Calculated properties

GGA-PBEsol predicts that MnPtNi6 [Fm-3m] ((111)-plane biaxial strain: +2.4%) has a unit-cell edge length a of 7.210 angstrom, a density of 10.68 g cm⁻³, a ⟨dNN⟩ of 2.517 angstrom, a smallest first-neighbour distance of platinum of 2.517 angstrom, a distance from platinum to the furthest atom in its first coordination sphere of 2.580 angstrom and a strain perpendicular to the (111) plane of -1.386 %. Experimentally, unstrained AlCu (η, C2/m) has a density of 5.31 g/cm³. DFT-LDA gives η2-AlCu (+1.2% [001] uniaxial strain) a unit-cell edge length a of 11.84 angstrom, a unit cell dimension b of 4.005 angstrom, a unit cell dimension c of 6.848 angstrom, a density of 5.668 g cm⁻³, a ⟨dNN⟩ of 2.424 angstrom and a smallest first-neighbour distance of copper of 2.348 angstrom. As measured, unstrained VAl3 (I4/mmm) has a = 3.777, c = 8.324 Å (powder X-ray diffraction). r²SCAN predicts that D022 VAl3 ((001)-plane biaxial strain: +1.2%) has a unit-cell edge length a of 3.787 angstrom, a unit cell dimension c of 8.199 angstrom, a density of 3.725 g cm⁻³, a ⟨dNN⟩ of 2.678 angstrom, a smallest first-neighbour distance of aluminum of 2.678 angstrom and a distance from aluminum to the furthest atom in its first coordination sphere of 2.790 angstrom. PBE+U predicts that MgCuNiF6 [P-31c] has a unit-cell edge length a of 5.121 angstrom and a unit cell dimension c of 9.007 angstrom. GGA-PBEsol predicts that Pd3Ru2PtSi3 [Amm2] ((001)-plane biaxial strain: +2%) has a unit-cell edge length a of 3.761 angstrom, a unit cell dimension b of 10.93 angstrom, a unit cell dimension c of 6.170 angstrom, a density of 10.48 g cm⁻³, a ⟨dNN⟩ of 2.401 angstrom and a smallest first-neighbour distance of platinum of 2.364 angstrom. As measured, HgO (Pnma) has a density of 11.14 g/cm³ (298 K). GGA-PBE gives zinc-blende HgO a unit-cell edge length a of 5.309 angstrom, a density of 9.614 g cm⁻³, a ⟨dNN⟩ of 2.299 angstrom and a shortest Hg nearest-neighbor distance of 2.299 angstrom. r2SCAN+D3(BJ) gives NaHTi2O5 [Cm] a unit-cell edge length a of 18.20 angstrom, a unit cell dimension b of 3.663 angstrom, a unit cell dimension c of 3.036 angstrom, a density of 3.307 g cm⁻³, a ⟨dNN⟩ of 1.702 angstrom and a lattice parameter β (conventional cell) of 97.64 °. r²SCAN predicts that HfZrTa3NbC6 [Cm] (+1.5% uniaxial strain along [001]) has a unit-cell edge length a of 13.93 angstrom, a unit cell dimension b of 3.194 angstrom, a unit cell dimension c of 6.516 angstrom, a density of 11.52 g cm⁻³, a ⟨dNN⟩ of 2.232 angstrom and a smallest first-neighbour distance of niobium of 2.225 angstrom. Experimentally, unstrained MgTe2 (Pa-3) has a = 7.025 Å (diffraction). GGA-PBE gives pyrite-type MgTe2 [Pa-3] ((111)-plane biaxial strain: +1.5%) a unit-cell edge length a of 7.154 angstrom, a density of 5.073 g cm⁻³, a ⟨dNN⟩ of 2.860 angstrom, a smallest first-neighbour distance of tellurium of 2.789 angstrom, a distance from tellurium to the furthest atom in its first coordination sphere of 3.012 angstrom and a strain perpendicular to the (111) plane of -1.002 %. PBE+D3(BJ) predicts that Hf3ZrSe3STe4 [Cm] (-0.8% uniaxial strain along [010]) has a unit-cell edge length a of 26.37 angstrom, a unit cell dimension b of 3.748 angstrom, a unit cell dimension c of 6.562 angstrom, a density of 7.415 g cm⁻³, a ⟨dNN⟩ of 2.699 angstrom and a smallest first-neighbour distance of sulfur of 2.516 angstrom. GGA-PBEsol predicts that LaBi2Pb [P4/mmm] has a unit-cell edge length a of 5.093 angstrom, a unit cell dimension c of 4.608 angstrom, a density of 10.62 g cm⁻³ and a ⟨dNN⟩ of 3.434 angstrom. GGA-PBE predicts that SnSi2CGe2 [Imm2] ((010)-plane biaxial strain: -2.4%) has a unit-cell edge length a of 3.744 angstrom, a unit cell dimension b of 11.44 angstrom, a unit cell dimension c of 5.289 angstrom, a density of 4.868 g cm⁻³, a ⟨dNN⟩ of 2.108 angstrom and a smallest first-neighbour distance of carbon of 1.886 angstrom. GGA-PBEsol predicts that GaAlN2 [P3m1] ((0001)-plane biaxial strain: +4.5%) has a unit-cell edge length a of 3.288 angstrom, a unit cell dimension c of 14.90 angstrom, a density of 4.453 g cm⁻³, a ⟨dNN⟩ of 1.938 angstrom, a smallest first-neighbour distance of gallium of 1.971 angstrom and a distance from gallium to the furthest atom in its first coordination sphere of 1.986 angstrom. r²SCAN predicts that HfTiNbN3 [P-3m1] (-1.5% [0001] uniaxial strain) has a unit-cell edge length a of 3.129 angstrom, a unit cell dimension c of 14.96 angstrom, a density of 9.458 g cm⁻³, a ⟨dNN⟩ of 2.176 angstrom, a smallest first-neighbour distance of nitrogen of 2.111 angstrom and a distance from nitrogen to the furthest atom in its first coordination sphere of 2.230 angstrom. GGA-PBE predicts that YScAl2O6 [P-3m1] has a unit-cell edge length a of 3.359 angstrom, a unit cell dimension c of 11.57 angstrom, a density of 4.169 g cm⁻³ and a ⟨dNN⟩ of 1.939 angstrom. GGA-PBEsol predicts that ZrNbO4 [P4/mmm] has a unit-cell edge length a of 3.552 angstrom, a unit cell dimension c of 4.971 angstrom, a density of 6.570 g cm⁻³ and a ⟨dNN⟩ of 2.157 angstrom. Measurements on unstrained AuCuSn2 (P-3m1) find a = 4.26, c = 5.269 Å (single crystal, X-ray diffraction). GGA-PBE predicts that AuCuSn2 [P-3m1] ((0001)-plane biaxial strain: +1.6%) has a unit-cell edge length a of 4.379 angstrom, a unit cell dimension c of 5.284 angstrom, a density of 9.423 g cm⁻³, a ⟨dNN⟩ of 2.724 angstrom, a smallest first-neighbour distance of copper of 2.642 angstrom and a distance from copper to the furthest atom in its first coordination sphere of 2.805 angstrom. GGA-PBEsol gives LaIr3Ge2 [P6/mmm] (+1.5% [1-100] uniaxial strain) a unit-cell edge length a of 5.692 angstrom, a unit cell dimension c of 3.787 angstrom, a density of 13.57 g cm⁻³, a ⟨dNN⟩ of 2.627 angstrom, a smallest first-neighbour distance of iridium of 2.498 angstrom and a distance from iridium to the furthest atom in its first coordination sphere of 2.846 angstrom. GGA-PBEsol gives BaTiNi2Sb2 [R3m] (+1% [0001] uniaxial strain) a unit-cell edge length a of 4.249 angstrom, a unit cell dimension c of 25.40 angstrom, a density of 6.851 g cm⁻³, a ⟨dNN⟩ of 2.557 angstrom, a smallest first-neighbour distance of nickel of 2.265 angstrom and a distance from nickel to the furthest atom in its first coordination sphere of 2.604 angstrom. As measured, unstrained Ta2O5 (phase not stated) has a density of 8.2 g/cm³ (printed as specific gravity). GGA-PBE gives Ta2O5 [Pmmn] ((010)-plane biaxial strain: +1.5%) a unit-cell edge length a of 3.928 angstrom, a unit cell dimension b of 12.97 angstrom, a unit cell dimension c of 3.964 angstrom, a density of 7.270 g cm⁻³, a ⟨dNN⟩ of 1.910 angstrom and a smallest first-neighbour distance of tantalum of 1.851 angstrom. Experimentally, unstrained Se (P3121) has a = 4.366, c = 4.954 Å (diffraction). Experimentally, unstrained Se (grey, P3121) has a density of 4.8 g/cm³ (298 K). PBE+D3(BJ) gives trigonal Se ((0001)-plane biaxial strain: -1.2%) a unit-cell edge length a of 4.012 angstrom, a unit cell dimension c of 5.168 angstrom, a density of 5.460 g cm⁻³, a ⟨dNN⟩ of 2.451 angstrom, a smallest first-neighbour distance of selenium of 2.451 angstrom and a distance from selenium to the furthest atom in its first coordination sphere of 2.451 angstrom. GGA-PBEsol predicts that In3GaO6 [R3] ((0001)-plane biaxial strain: +0.75%) has a unit-cell edge length a of 5.420 angstrom, a unit cell dimension c of 14.09 angstrom, a density of 7.091 g cm⁻³, a ⟨dNN⟩ of 2.054 angstrom, a smallest first-neighbour distance of oxygen of 1.979 angstrom and a distance from oxygen to the furthest atom in its first coordination sphere of 2.277 angstrom. GGA-PBEsol gives In2PAs [Pm] (+1% biaxial strain in the (001) plane) a unit-cell edge length a of 7.400 angstrom, a unit cell dimension b of 4.273 angstrom, a unit cell dimension c of 10.30 angstrom, a density of 5.131 g cm⁻³, a ⟨dNN⟩ of 2.582 angstrom and a smallest first-neighbour distance of indium of 2.551 angstrom. GGA-PBE gives TaVMoSi6 [P2] a unit-cell edge length a of 4.672 angstrom, a unit cell dimension b of 6.488 angstrom, a unit cell dimension c of 4.681 angstrom, a density of 6.674 g cm⁻³, a ⟨dNN⟩ of 2.519 angstrom and a lattice parameter β (conventional cell) of 119.5 °. GGA-PBE predicts that TaCo6Ge6 [P6/mmm] has a unit-cell edge length a of 5.021 angstrom, a unit cell dimension c of 7.751 angstrom, a density of 9.522 g cm⁻³, a ⟨dNN⟩ of 2.451 angstrom, a smallest first-neighbour distance of tantalum of 2.598 angstrom and a distance from tantalum to the furthest atom in its first coordination sphere of 3.166 angstrom. PBE+D3(BJ) predicts that Sn5S3Se7 [Cm] (+2.4% biaxial strain in the (010) plane) has a unit-cell edge length a of 13.91 angstrom, a unit cell dimension b of 3.758 angstrom, a unit cell dimension c of 14.80 angstrom, a density of 5.346 g cm⁻³, a ⟨dNN⟩ of 2.671 angstrom and a smallest first-neighbour distance of tin of 2.602 angstrom. Experiment gives AgBr (Fm-3m) a = 5.775 Å and a density of 6.48 g/cm³ (298 K). r²SCAN predicts that rock-salt AgBr (rock-salt (B1) input geometry) has a unit-cell edge length a of 5.785 angstrom, a density of 6.443 g cm⁻³, a ⟨dNN⟩ of 2.892 angstrom and a shortest Ag nearest-neighbor distance of 2.892 angstrom. GGA-PBE gives Hf2ZrO6 [P-3m1] a unit-cell edge length a of 3.604 angstrom, a unit cell dimension c of 8.830 angstrom, a density of 9.095 g cm⁻³ and a ⟨dNN⟩ of 2.206 angstrom. r²SCAN gives ZrMoC2 [P4/mmm] ((001)-plane biaxial strain: +0.75%) a unit-cell edge length a of 3.236 angstrom, a unit cell dimension c of 4.478 angstrom, a density of 7.480 g cm⁻³, a ⟨dNN⟩ of 2.239 angstrom, a smallest first-neighbour distance of carbon of 2.239 angstrom and a distance from carbon to the furthest atom in its first coordination sphere of 2.288 angstrom. GGA-PBE gives TaCrCo2B2 [P-62m] a unit-cell edge length a of 8.208 angstrom and a unit cell dimension c of 3.113 angstrom. GGA-PBEsol predicts that PtNi3GeSi3 [Pm] ((010)-plane biaxial strain: +2.4%) has a unit-cell edge length a of 5.359 angstrom, a unit cell dimension b of 3.333 angstrom, a unit cell dimension c of 5.878 angstrom, a density of 8.351 g cm⁻³, a ⟨dNN⟩ of 2.332 angstrom and a smallest first-neighbour distance of germanium of 2.373 angstrom. GGA-PBE gives CdZnSeS [Pmm2] ((001)-plane biaxial strain: -2%) a unit-cell edge length a of 3.994 angstrom, a unit cell dimension b of 4.041 angstrom, a unit cell dimension c of 6.029 angstrom, a density of 4.929 g cm⁻³, a ⟨dNN⟩ of 2.449 angstrom and a smallest first-neighbour distance of zinc of 2.383 angstrom.